Calculated properties

Compound & Symmetry & System & Method & Remark & Result & experiment \\
\hline
In$_{2}$PtGeO$_{6}$ & R3, rhombohedral & +3.6% strain applied along the [0001] axis & HISS+SOC & - & theoretical electronic band gap 1.16 eV & - \\
Pb5MgSe6 & C2/m & - & PET-OMat-S (machine-learned potential) & - & polycrystalline shear modulus in the Voigt-Reuss-Hill approximation 23.49 GPa; isotropic Young's modulus in the Voigt–Reuss–Hill (VRH) scheme 60.31 GPa; Voigt-Reuss-Hill Poisson ratio ν$_{VRH}$ 0.284; longitudinal sound velocity v$_{l}$ (polycrystalline) 3.237 km s⁻¹; speed of sound (shear waves, polycrystal) 1.778 km s⁻¹; Debye temperature derived from elastic moduli 193.0 K & - \\
PbPo & F-43m & - & PBEsol+SOC & - & average volume per atom 49.6 Å^3/atom & PbPo (Fm-3m): volume = 35.77 Å³/atom (diffraction) \\
Hg$_{3}$PbS$_{2}$Se$_{2}$ & Pmm2, orthorhombic & Aem2 configuration & DFT-HSE06 & - & ΔH$_{f}$ -0.27 eV atom⁻¹ & - \\
GaIn$_{2}$Sb$_{3}$ & C2/m, monoclinic & C2/m configuration & DFT-PBEsol & - & density of states within about 0.4 eV of the Fermi energy 0.557 states/eV per atom; energy per atom referenced to the Immm atomic arrangement -5.522 meV/atom & - \\
InPt$_{4}$ & Imma, orthorhombic & - & DFT-HSE06 & doubtful & density of states within about 0.2 eV of the Fermi energy 0.437 states/eV per atom & - \\
bcc Pd & - & - & DFT-r2SCAN & - & density of states within about 0.2 eV of the Fermi energy 1.240 states/eV per atom; average v$_{F}$ 4.879 10⁵ m/s & - \\
CdH$_{12}$TeO$_{9}$ & R3, rhombohedral & - & G0W0+BSE & - & binding energy of the first direct exciton 1.605 eV; E$_{X}$ (lowest bright state) 5.620 eV; n(589 nm) with excitonic effects 1.690 & - \\
HfSnS4 & P-3m1 & on the lattice of HfTiS4 & HSE06+D3(BJ) & - & theoretical electronic band gap 1.55 eV & - \\
GaFeMn$_{6}$O$_{2}$ & Fm$\bar{3}$m, cubic & - & PBEsol+SOC & - & density of states within about 0.2 eV of the Fermi energy 0.590 states/eV per atom; largest local spin magnetic moment μ$_{spin}$ 3.102 μB; largest magnitude of the atomic orbital moment μ$_{L}$ 0.066 μB & - \\
C$_{16}$H$_{11}$BrO & P1, triclinic & - & r²SCAN+D3(BJ) & doubtful & electron effective mass m* 5.40 m_e & - \\
FeZrSb & P6$_{3}$mc, hexagonal & - & DFT-PBEsol & - & average volume per atom 17.8 Å^3/atom & - \\
RbYO2 & R-3m & +3.38% shear strain between [11-20] and [1-100] & DFT-PBEsol & - & electron effective mass m* 0.58 m_e & - \\
ZrAl$_{2}$SrO$_{6}$ & R32, rhombohedral & - & DFT-PBEsol & doubtful & hole eff. mass (directional harmonic avg.) 1.898 m_e & - \\
CoMgK$_{2}$H$_{6}$ & P$\bar{3}$m1, trigonal & at a pressure of 5 GPa & DFT-r2SCAN & - & unit-cell edge length a 5.400 angstrom; unit cell dimension c 4.668 angstrom; volumetric mass density 2.359 g/cc; average nearest-neighbour interatomic distance 1.845 angstrom; shortest K nearest-neighbour distance 2.629 angstrom; longest K–neighbour distance in the first coordination sphere 2.712 angstrom & - \\
Co$_{3}$Ir & Pm$\bar{3}$m, cubic & - & WC & - & average v$_{F}$ 2.594 10⁵ m/s; largest local spin magnetic moment μ$_{spin}$ 1.645 μB & - \\
GeSi$_{6}$C & R3m, rhombohedral & - & DFT-r2SCAN & - & density of states within about 0.2 eV of the Fermi energy 0.037 states/eV per atom & - \\
AgNiCo$_{2}$Mo$_{4}$ & Pmm2, orthorhombic & - & DFT-r2SCAN & - & ΔH$_{f}$ 0.31 eV atom⁻¹ & - \\
Cu$_{4}$BeS$_{5}$ & R3m, rhombohedral & -0.5% equibiaxial strain in (11$\bar{2}$0) & DFT-PBEsol & - & average volume per atom 16.2 Å^3/atom & - \\
IrNi$_{2}$Mn$_{3}$Si$_{6}$ & C2/m, monoclinic & - & r²SCAN+rVV10 & - & ΔH$_{f}$ -0.31 eV atom⁻¹ & - \\
IrV$_{2}$ & I4/mmm, tetragonal & - & DFT-HSE06 & - & bulk modulus B$_{0}$ 279 GPa & - \\
Cd$_{4}$S$_{2}$SeTe & P3m1, trigonal & -1% strain applied along the [0001] axis & DFT-r2SCAN & without LO-TO splitting & highest Γ-point phonon frequency 289 cm-1 & - \\
tetragonal BaTiO3 & P4mm & +5.4% shear strain between [100] and [001] & DFT-r2SCAN & - & average nearest-neighbour interatomic distance 2.065 angstrom; shortest O nearest-neighbour distance 1.844 angstrom; longest O–neighbour distance in the first coordination sphere 2.112 angstrom & - \\
SnVW$_{2}$S$_{8}$ & Imm2, orthorhombic & - & BEEF-vdW & - & total magnetic moment per atom 0.10 μ_B/atom & - \\
wurtzite-stannite ZnCu$_{2}$GeS$_{4}$ & - & - & DFT-HSE06 & - & average volume per atom 18.9 Å^3/atom & - \\
RhK$_{3}$ClF$_{5}$ & Cm, monoclinic & - & DFT-r2SCAN & doubtful & electron effective mass m* 4.20 m_e & - \\
HfSeTe & I2$_{1}$2$_{1}$2$_{1}$, orthorhombic & - & evGW@r²SCAN & - & theoretical electronic band gap 2.82 eV & - \\
Ba2SiO2S2 & P21/m & - & DFT-PBEsol & - & hole eff. mass (directional harmonic avg.) 1.203 m_e & - \\
MgZn2Cl6 & C2/m & on the lattice of MgMn2Cl6 & r²SCAN+rVV10 & - & polycrystalline shear modulus in the Voigt-Reuss-Hill approximation 11.54 GPa; isotropic Young's modulus in the Voigt–Reuss–Hill (VRH) scheme 28.92 GPa; Voigt-Reuss-Hill Poisson ratio ν$_{VRH}$ 0.253 & - \\
Os$_{3}$O$_{6}$Br$_{5}$Cl & Fmm2, orthorhombic & -1% strain applied along the [100] axis & r²SCAN+D3(BJ) & - & longest O–neighbour distance in the first coordination sphere 1.852 angstrom; average lateral strain 0.396 % & - \\
Na$_{2}$CsPO$_{4}$ & I$\bar{4}$2m, tetragonal & - & DFT-HSE06 & - & electron effective mass m* 0.46 m_e & - \\
BiNiNO & P4/nmm, tetragonal & - & DFT (LDA) & - & density of states within about 0.2 eV of the Fermi energy 0.282 states/eV per atom & - \\